Calculated properties

- L10 MnPd in P4/mmm, -0.5% biaxial strain in the (001) plane: PBEsol mean density of states in a window of roughly ±0.4 eV centred on EF 0.568 states/eV per atom, max. Γ phonon freq. (computed cell) 224.8 cm-1, max. atomic spin moment ms 3.685 μ_B, E_strain 0.386 meV/atom, mean biaxial stress (tension positive) -0.852 GPa [experimental value: unstrained MnPd (CuAuI type, P4/mmm): ordered moment 4.4 μB (for Mn, 298 K, neutron diffraction)]
- zinc-blende CdS in F-43m: AFQMC E_coh 2.856 eV atom⁻¹ [experimental value: CdS (P63mc): cohesive energy 2.85 eV per atom (Born-Haber cycle)]
- rhombohedral Ba2CoGa in R3m, rhombohedral, uniaxially strained by +1% along [11-20]: rev-vdW-DF2 cell volume per atom 34 Å^3/atom
- La2NiP2 in I4/mmm, +3% biaxial strain in the (100) plane, other dimensions held: r2SCAN mean density of states in a window of roughly ±0.2 eV centred on EF 0.266 states/eV per atom, E_strain 19.70 meV/atom, mean biaxial stress (tension positive) 4.018 GPa
- monoclinic C2NbSiW2 in Cm, monoclinic: PBEsol cell volume per atom 12 Å^3/atom
- cubic InKMgSr in F-43m, cubic: HSE06 (remark: doubtful: it includes the strain energy of another functional's geometry) enthalpy of formation 0.0 eV atom⁻¹
- hexagonal CdCo3Ge2 in P6/mmm, hexagonal: MACE-MPA-0 (machine-learned potential) cell volume per atom 15 Å^3/atom
- monoclinic Co2Fe3 in C2/m, monoclinic, (001) plane strained biaxially by +2.4%: PET-OMat-S (machine-learned potential) lowest Γ-point phonon frequency excluding acoustic modes (imaginary reported as negative) 144.1 cm-1
- rhombohedral C4Ti3W in R-3m, rhombohedral: GFN1-xTB (tight binding) cell volume per atom 10 Å^3/atom
- tetragonal HfZn3Zr4 in P4/mmm, tetragonal: PET-OMat-S (machine-learned potential) enthalpy of formation -0.2 eV atom⁻¹
- rhombohedral Ni3O6Pt in R3, rhombohedral, (0001) plane strained biaxially by +2%: r2SCAN+rVV10 calculated VBM–CBM gap 0.6 eV
- monoclinic Br3ClCs2Hg in Cm, monoclinic: LDA cell volume per atom 35 Å^3/atom
- orthorhombic GeNbTi in Pmmn, orthorhombic: BEEF-vdW calculated VBM–CBM gap 0.0 eV
- orthorhombic AlGa3O10Zn4 in Fmm2, orthorhombic: DD-RSH-CAM calculated VBM–CBM gap 3.7 eV
- tetragonal BaMoO4, (001) plane strained biaxially by -0.75%: PBEsol (remark: without LO-TO splitting) ω_max(Γ) 895 cm-1 [experimental value: unstrained BaMoO4 (I41/a): highest zone-centre phonon 892 cm⁻¹ (spontaneous Raman)]
- monoclinic AgAu2Mg3Pd6 in C2/m, monoclinic: PBEsol enthalpy of formation -0.5 eV atom⁻¹
- orthorhombic AsNbPTa in Pmm2, orthorhombic, (001) plane strained biaxially by -3%: SevenNet-l3i5 (machine-learned potential) cell volume per atom 17 Å^3/atom
- BiSc3S2Te4 in R3m: r2SCAN+D3(BJ) mh* (harmonic average over directions) 0.317 m_0
- tetragonal BiMn2 in P4/nmm, tetragonal: AM05 (remark: not the ground state) cell volume per atom 17 Å^3/atom
- orthorhombic Al2Ir6Zn3Zr in Immm, orthorhombic, (100) plane strained biaxially by -0.75%: r2SCAN a 4.345 Å, b 6.065 Å, c lattice constant 12.79 Å, theoretical density 14.73 g/cc, ⟨dNN⟩ 2.586 Å, shortest Zr–neighbor distance in the first coordination shell 2.704 Å
- rhombohedral BiI6InRb2 in R3, rhombohedral: r2SCAN compression modulus 12 GPa
- Mg2CdZnS4 in Cm: MACE-MPA-0 (machine-learned potential) Voigt–Reuss–Hill shear modulus 20.02 GPa, aggregate Young's modulus Y (VRH) 53.74 GPa, ν (Hill average) 0.342, polycrystalline longitudinal sound velocity 5.117 km/s, transverse elastic wave velocity in the polycrystal 2.508 km/s, ΘD (elastic) 294.3 K
- AgBS2 in I-42d: DD-RSH-CAM calculated VBM–CBM gap 3.4 eV
- orthorhombic MgSSeZn in Pmm2, orthorhombic, under 1 GPa pressure: PET-MAD-S 1.6 (machine-learned potential) average lattice thermal conductivity at 300 K 18.06 W/m·K, directionally averaged lattice thermal conductivity at 300 K without isotope scattering 19.27 W/m·K
- Sb2Se3 in R-3c: LDA (remark: doubtful: it includes the strain energy of another functional's geometry) enthalpy of formation -0.1 eV atom⁻¹ [experimental value: Sb2Se3 (Pnma): formation enthalpy -128.7 kJ/mol (298.15 K, weighted average of two determinations, calorimetry)]
- ZrFeRhGa in F-43m, at 6 GPa: r2SCAN (remark: doubtful: the gap is so narrow that the bands may be crossed or inverted) calculated direct gap Eg,dir 0.045 eV
- Al4PBiSb2 in P-4m2: PBEsol cell volume per atom 27 Å^3/atom
- orthorhombic Ag3F2Se in Immm, orthorhombic: r2SCAN lowest Γ-point phonon frequency excluding acoustic modes (imaginary reported as negative) 26.74 cm-1
- In3SbP2As2 in Amm2, on the lattice of In3GaP2As2: PET-MAD-S 1.6 (machine-learned potential) lowest Γ-point phonon frequency excluding acoustic modes (imaginary reported as negative) 17.44 cm-1
- tetragonal BaLa2O5Zn in I4/mcm, tetragonal: PBEsol enthalpy of formation -2.9 eV atom⁻¹
- trigonal K2PbSe2 in P-3m1, trigonal: PBEsol enthalpy of formation -0.8 eV atom⁻¹
- trigonal Al2NP in P3m1, trigonal: PBEsol lowest Γ-point phonon frequency excluding acoustic modes (imaginary reported as negative) 145.5 cm-1